Calculations on the (10-10) SnGe surface (P6_3mc, No. 186) (H-terminated 3.7 Å slab) with PBE yield an ionization energy of 4.9 eV. With HSE06, we obtain for a (001) film of PbSe (about 9 Å thick, with Sr for the outermost Pb) an ionization energy of 4.5 eV. Calculations on a (110) slab of BPC2 (film thickness ca. 11 Å, Miller indices {112} in the underlying tetragonal lattice, In substitution at the outermost B positions) with PBEsol+D3 yield an ionization energy of 4.6 eV. Calculations on a (110)-oriented surface of PbCl2 (lead(II) chloride) (Fm-3m, No. 225) (12.2 Å slab) with HSE06 yield an ionization energy of 7.2 eV. Calculations on a (100) slab of AlIn2Cu3O6 (thickness ≈ 14 Å, indices referred to the ordered cell) with r²SCAN yield an ionization energy of 5.9 eV. With PBEsol, we obtain for a (10-10) slab of BaCl2 (barium chloride) (around 14 angstroms thick, outermost chlorine swapped out for fluorine) an ionization energy of 6.8 eV. With r2SCAN+rVV10, we obtain for a two-dimensional crystal of 2H-tungsten ditelluride (P6_3/mmc, No. 194) (1-layer-thick film) an ionization energy of 4.8 eV. Calculations on the (110) thortveitite-type indium germanate surface (15.7 Å slab) with r²SCAN yield an ionization energy of 7.7 eV. Calculations on the (110) 3C-gallium phosphide surface (3.9 Å slab) with r²SCAN yield an ionization energy of 5.9 eV. When it is measured, the ionisation energy is 5.95 eV ((110) face). Calculations on the (11-20) surface of CuPt-ordered Ga2AsSb (R3m) (4.2 Å film) with r²SCAN yield an ionization energy of 5.2 eV. With HSE06@PBE, we obtain for a two-dimensional crystal of HfSSe (P3m1, No. 156) (N = 2 layers) an ionization energy of 6.1 eV. With PBEsol, we obtain for a (001)-oriented surface of RhO2 (rhodium dioxide) (P4_2/mnm, No. 136) (6.2 Å slab) an ionization energy of 5.5 eV.